First-principles data

crystal  space group  system  functional  remark  result  measured
InBNAs  P-6m2  -  PBE+D3(BJ)  -  lowest optical phonon at the zone centre (negative if imaginary) -109.8 cm⁻¹  -
ScInN2  P4/mmm  -  RPBE  -  volume 13 Å³ per atom  -
NaInF4  R-3m  -  rev-vdW-DF2  -  volume 13 Å³ per atom  -
tetragonal Pt4AgAuIn2  P4/mmm  -  PBE  -  energy of formation -0.3 eV per atom  -
tetragonal HfSnO4  I41/a  -  SevenNet-0 (machine-learned potential)  -  volume 12 Å³ per atom  -
orthorhombic Ag2GaAlS4  Ama2  -  SevenNet-l3i5+D3(BJ) (machine-learned potential)  -  energy of formation -0.6 eV per atom  -
cubic Li3Ga  Fm-3m  +1% uniaxial strain along [111], other dimensions held  PBE  -  mean distance to the nearest neighbour 2.766 Å; shortest distance from Ga to its first shell of neighbours 2.766 Å; longest distance from Ga to its first shell of neighbours 2.790 Å  -
WMo3S8  Pmm2  +1.5% biaxial strain in the (010) plane  PBE+D3(BJ)  -  volume 18 Å³ per atom  -
rock-salt MgO  -  -  PBE  -  mean electron mass 0.34 electron masses  -
rhombohedral ordered Al0.2Sc0.8N  R-3m  -1% biaxial strain in the (0001) plane  r2SCAN  -  lattice constant a 3.094 Å; lattice constant c 38.29 Å; density 4.345 g/cm³; mean distance to the nearest neighbour 2.185 Å; shortest distance from Al to its first shell of neighbours 2.112 Å; longest distance from Al to its first shell of neighbours 2.112 Å  -
CaMnN2  P63/mmc  +1.5% biaxial strain in the (11-20) plane, other dimensions held  PET-OMat-S (machine-learned potential)  -  energy relative to the unstrained cell 6.735 meV/atom; mean in-plane stress, positive in tension 6.382 GPa  -
orthorhombic Ga2Al2SbPAs2  Aem2  -1.5% biaxial strain in the (010) plane  r2SCAN  -  mean electron mass 0.16 electron masses  -
rhombohedral MgCdSnGeO6  R3  -1.5% biaxial strain in the (0001) plane  r2SCAN  -  lattice constant a 5.168 Å; lattice constant c 13.96 Å; density 6.539 g/cm³; mean distance to the nearest neighbour 1.955 Å; shortest distance from O to its first shell of neighbours 1.879 Å; longest distance from O to its first shell of neighbours 2.030 Å  -
tetragonal WSO6  P4mm  -  PBE  -  volume 13 Å³ per atom  -
In2O3  R-3  +3.6% shear strain between [0001] and [11-20]  BLYP+D3(BJ)  -  energy relative to the unstrained cell 2.519 meV/atom; shear stress 1.577 GPa  -
monoclinic PdPt3SiGe3  Pm  -1% biaxial strain in the (001) plane  PBE  -  density of states within about 0.2 eV of the Fermi level 0.297 states/eV per atom  -
tetragonal LuScGaN3  I4mm  -  PBEsol  -  mean electron mass 0.23 electron masses  -
monoclinic TiV2NbO8  Pm  -  rVV10+U  -  density of states within about 0.4 eV of the Fermi level 0.216 states/eV per atom; spin polarisation near the Fermi level 69.16 %; largest spin moment on one atom 1.464 μB  -
orthorhombic TaNb2C3  Immm  -  r2SCAN  -  density of states within about 0.2 eV of the Fermi level 0.323 states/eV per atom  -
rhombohedral Fe3Au3O8  R32  -3% biaxial strain in the (0001) plane, other dimensions held  PBE  -  mean distance to the nearest neighbour 1.883 Å; shortest distance from Fe to its first shell of neighbours 1.813 Å; longest distance from Fe to its first shell of neighbours 1.883 Å  -
monoclinic HfTaPd2Si4  Pm  -1% biaxial strain in the (100) plane  PBE  -  volume 16 Å³ per atom  -
tetragonal BaMnSb2  I4/mmm  +0.5% uniaxial strain along [110]  PBEsol  -  largest spin moment on one atom 3.626 μB; energy relative to the unstrained cell 0.160 meV/atom; uniaxial stress, positive in tension 0.356 GPa  BaMnSb2 (I4/mmm): ordered moment = 3.95 μB (for Mn, at 4 K, by neutron diffraction, on a single crystal)
tetragonal Fe2Co3Ni2  I4mm  -  PBE  -  energy of formation 0.0 eV per atom  -
rhombohedral Li8HfO6  R-3  -  r2SCAN  -  hole mass (harmonic mean over directions) 1.298 m_e  -
YInN2  Cm  -  PBE  doubtful: it includes the strain energy of another functional's geometry  energy of formation -0.7 eV per atom  -
orthorhombic FePtPdNi  Pmmm  -  PBE  -  volume 14 Å³ per atom  -
K3NaCr2O8  P-3m1  at 6 GPa  PBE  -  change in volume -13.59 %  -
thenardite (Na2SO4)  Fddd  +1.5% biaxial strain in the (001) plane  PBEsol  -  energy relative to the unstrained cell 1.240 meV/atom; mean in-plane stress, positive in tension 1.215 GPa  -
KMgLaH6  P3m1  -  r2SCAN  doubtful  mean electron mass 1.15 electron masses  -
orthorhombic Sb2MnO5  Cmc21  -  PBE+U  -  lattice constant a 13.97 Å; lattice constant b 5.775 Å; lattice constant c 5.439 Å  -
TiMo  R-3m  -  PBE  -  energy of formation 0.2 eV per atom  -
tetragonal Pb2HfRuO6  I4/m  +2.4% biaxial strain in the (110) plane  r2SCAN  -  density of states within about 0.2 eV of the Fermi level 0.248 states/eV per atom; spin polarisation near the Fermi level -100 %; largest spin moment on one atom 1.437 μB  -